Computed values

Task: estimate the PET-OMat-S (machine-learned potential) result for ScBi₂FeO₆ (R3, No. 146) (+2% biaxial strain in the (0001) plane, other dimensions held) (remark: not the ground state).
Answer: strain energy per atom 9.643 meV per atom and ⟨σ_∥⟩ (tension positive) 5.319 GPa

Q: What does PBE give for Sc₅FeSb₃ (P6₃/mcm, No. 193)?
A: The electron spin polarization in an energy window around E_F is -8.69 % and the max. atomic spin moment m_s is 1.735 Bohr magnetons.

Task: estimate the MACE-MPA-0 (machine-learned potential) result for HfTaNbC3 (P3m1).
Answer: frequency of the lowest Γ-point optical mode (negative values denote imaginary frequencies) 104.7 cm-1

Task: estimate the PET-OMat-S (machine-learned potential) result for wurtzite indium nitride (+1.5% biaxial strain in the (10-10) plane) (remark: without LO-TO splitting).
Answer: highest-frequency Γ mode without LO–TO splitting 518 cm-1
In the lab, InN (F-43m) shows a highest zone-centre phonon of 457 cm⁻¹ (film, Raman scattering).

Q: What does PET-OMat-S (machine-learned potential) give for RuCo₂Ni₂Si₁₀ (R3m, No. 160)?
A: The frequency of the lowest Γ-point optical mode (negative values denote imaginary frequencies) is 58.45 cm-1.

Task: estimate the r2SCAN result for PdSi (Fm-3m).
Answer: cell volume per atom 15.9 Å3/atom
In the lab, PdSi (Pnma) shows a volume of 14.65 Å³/atom (diffraction).

Q: What does PBE+D3(BJ) give for WMoSSe3 (P3m1) (-0.8% uniaxial strain along [11-20])?
A: The strain energy per atom is 0.814 meV per atom and the longitudinal stress in uniaxial tension (+) or compression (−) is -1.612 GPa.

Q: What does PBE+D3(BJ) give for MoReS4 (P-3m1) (at 6 GPa)?
A: The N(E) within ~0.4 eV of E_F is 0.415 states/eV per atom.

Q: What does PET-OMat-S (machine-learned potential) give for MgSnTa₂O₈ (Amm2, No. 38) (+1% biaxial strain in the (010) plane)?
A: The cell volume per atom is 14.3 Å3/atom.

Q: What does PBEsol give for wurtz-stannite Li₂CdSnS₄ (+3.6% biaxial strain in the (001) plane)?
A: The static dielectric constant κ is 8.5.

Task: estimate the LDA result for ordered PbSe₀.₂₅Te₀.₇₅ (R-3m, No. 166).
Answer: theoretical energy gap 0.62 eV

Q: What does LDA give for Zr₂Fe₃Ge (P6₃/mmc, No. 194) (-2.4% biaxial strain in the (0001) plane)?
A: The lattice constant a is 4.795 Å, the unit cell dimension c is 8.072 Å, the ρ is 8.732 g cm⁻³, the average nearest-neighbor distance is 2.509 Å, the minimum first-shell coordination distance d_min of Ge is 2.473 Å and the maximum first-shell bond length around germanium is 2.473 Å.
In the lab, unstrained Zr2Fe3Ge (MgZn2 type, P63/mmc) shows a = 5.02, c = 8.169 Å.

Q: What does PET-OMAD-S (machine-learned potential) give for Na₂HfMoO₆ (R3, No. 146)?
A: The G_Hill is 62.34 GPa, the Hill Young's modulus E_H is 160.0 GPa, the elastic tensor component C11 is 225.1 GPa, the elastic tensor component C12 is 75.00 GPa, the elastic tensor component C13 is 78.73 GPa and the elastic tensor component C33 is 195.4 GPa.

Task: estimate the GFN1-xTB (tight binding) result for FeSi-type cobalt monosilicide.
Answer: frequency of the lowest Γ-point optical mode (negative values denote imaginary frequencies) 165.0 cm-1

Task: estimate the PBEsol result for ordered Mg₀.₅Zn₀.₅S₀.₇₅Se₀.₂₅ (P3m1, No. 156).
Answer: Debye temperature from elastic wave velocities 312.7 K

Q: What does PBE give for Ni₂PtPd (I4/mmm, No. 139)?
A: The N(E) within ~0.2 eV of E_F is 1.503 states/eV per atom, the average electron speed at the Fermi level is 2.547 10⁵ m/s, the electron spin polarization in an energy window around E_F is -66.22 %, the max. atomic spin moment m_s is 0.765 Bohr magnetons, the directionally averaged bare plasma frequency is 5.977 eV and the bare in-plane plasma frequency ω_p,ab is 6.112 eV.

Q: What does PET-OMat-S (machine-learned potential) give for Ba₂PCl (R-3m, No. 166) (+0.8% uniaxial strain along [11-20])?
A: The cell volume per atom is 36.5 Å3/atom.
As measured, unstrained Ba2PCl (R-3m) has a volume of 35.15 Å³/atom (diffraction).

Q: What does r2SCAN give for Sn₂CSi₅ (Cmm2, No. 35) (at 1 GPa)?
A: The cell volume per atom is 20.2 Å3/atom.

Task: estimate the rev-vdW-DF2 result for a two-dimensional crystal of ZrSnSe₂Te₂.
Answer: N(E) within ~0.2 eV of E_F 0.297 states/eV per atom

Q: What does PBEsol give for SnTiO2Se (Pmm2)?
A: The cell volume per atom is 17.2 Å3/atom.

Q: What does PBEsol give for L11 NiCu?
A: The cell volume per atom is 10.8 Å3/atom.

Task: estimate the PBE result for Sr₂CaTa₃O₉ (P4/mmm, No. 123) (remark: doubtful: it includes the strain energy of another functional's geometry).
Answer: ΔH_f -2.91 eV atom⁻¹

Q: What does GFN1-xTB (tight binding) give for GeSi11 (Pmm2) (+2% uniaxial strain along [010])?
A: The theoretical direct band gap is 0.395 eV.

Q: What does MACE-MPA-0 (machine-learned potential) give for Sr2MnTeO6 (I4/m) (remark: without LO-TO splitting)?
A: The highest-frequency Γ mode without LO–TO splitting is 682 cm-1.